Simulation summary

DFT (r2SCAN) predicts that orthorhombic CoFeHo [Imma, No. 74] has a theoretical density of 9.87 g/cm³, an energy above the convex hull of competing phases of 12 meV/atom and a density of states at the Fermi energy of 0.50 per eV per atom.

r2SCAN+rVV10 predicts that hexagonal Fe₄HoB [P6/mmm, No. 191] (remark: 4f moments left out) has a maximum local magnetic moment of 2.77 μB, a μ_0M_s of 1.27 T, an abs(P(E_F)) of 11 % and a lowest energy among non-FM spin configurations, referenced to FM of 28 meV per magnetic atom.

r2SCAN+rVV10 predicts that tetragonal AlCd₂AgTe₄ [I4̄, No. 82] has a net magnetic moment μ of 0.00 μB per atom.

r2SCAN+rVV10 gives trigonal Sc₆O [P3̄1m, No. 162] a bulk modulus B_0 of 74 GPa.

DFT (r2SCAN) gives cubic InCa₃N [Pm3̄m, No. 221] a net magnetic moment μ of 0.00 μB per atom.

DFT (r2SCAN) predicts that a (011̄5)-oriented rhombohedral Al₃ZnSc₄ surface [R3̄m, No. 166] has an E_vac − E_F of 3.76 eV.

Boltzmann equation in r2SCAN+U predicts that orthorhombic NiCu₂O₃ [Pmmn, No. 59] (temperature: 300, grain: 1) has an average phonon linewidth-to-frequency ratio at 300 K from the Boltzmann transport equation with r2SCAN+U of 1.52 % and a wave-like tunneling fraction of the lattice thermal conductivity at 300 K from the Boltzmann transport equation with r2SCAN+U of 1.77 %.

r2SCAN+rVV10 predicts that a (112̄1)-oriented trigonal SnH₆S₂Cl₆ surface [P321, No. 150] (remark: perhaps lowered by a distortion) has a surface energy per unit area of 0.22 J/m².

DFT (r2SCAN) gives a (112)-oriented orthorhombic Cu₂GeSeS₂ surface [Imm2, No. 44] a surface energy per unit area of 0.47 J/m².

r2SCAN+rVV10 gives TeSe5 [C2] a bulk modulus B_0 of 22 GPa.

DFT (r2SCAN) gives rhombohedral InCdPSe [R3m, No. 160] a highest principal lattice thermal conductivity (LTC) at 300 K from an r2SCAN phonon BTE calculation of 11.08 W/m-K.

DFT (r2SCAN) gives Ba2Zn2Sb2O [P63/mmc] a modulus of rigidity of 33 GPa and an E-modulus of 81 GPa.

Experiment gives MnFeB2 (alloy, Pnma) a saturation moment per atom of 0.6816 μB (magnetometry). DFT (r2SCAN) gives MnFeB2 [Pmc21] a maximum local magnetic moment of 2.45 μB, a μ_0M_s of 1.53 T, an abs(P(E_F)) of 11 % and a lowest energy among non-FM spin configurations, referenced to FM of 56 meV per magnetic atom.

r2SCAN, for the best-conducting or the mean polarisation gives orthorhombic Fe₅YB₂ [Immm, No. 71] (remark: above a zero of ε1 at 1.01 eV that is too damped to count) an E_pl of the lowest plasmon mode (best-conducting or average polarization) of 18.12 eV.

DFT (r2SCAN) predicts that orthorhombic ZnMn₂N [Cmcm, No. 63] has a modulus of rigidity of 86 GPa and an E-modulus of 202 GPa.

DFT (r2SCAN) gives monoclinic NiScY [P2₁/m, No. 11] an unscreened plasma frequency ω_p from the r²SCAN functional of 2.21 eV, a r2SCAN resistivity of a square wire of width 8 nm at 300 K of 87.5 μΩ cm, a resistivity due to phonon scattering at 77 K, calculated with Ziman's formula of 26.60 μΩ cm, a τ_Drude (300 K, r2SCAN) of 7.1 fs, a temperature coefficient of the phonon-limited resistivity at 300 K in r2SCAN of 0.351 % per K and a ratio of the largest to the smallest principal resistivity calculated with r2SCAN of 3.29.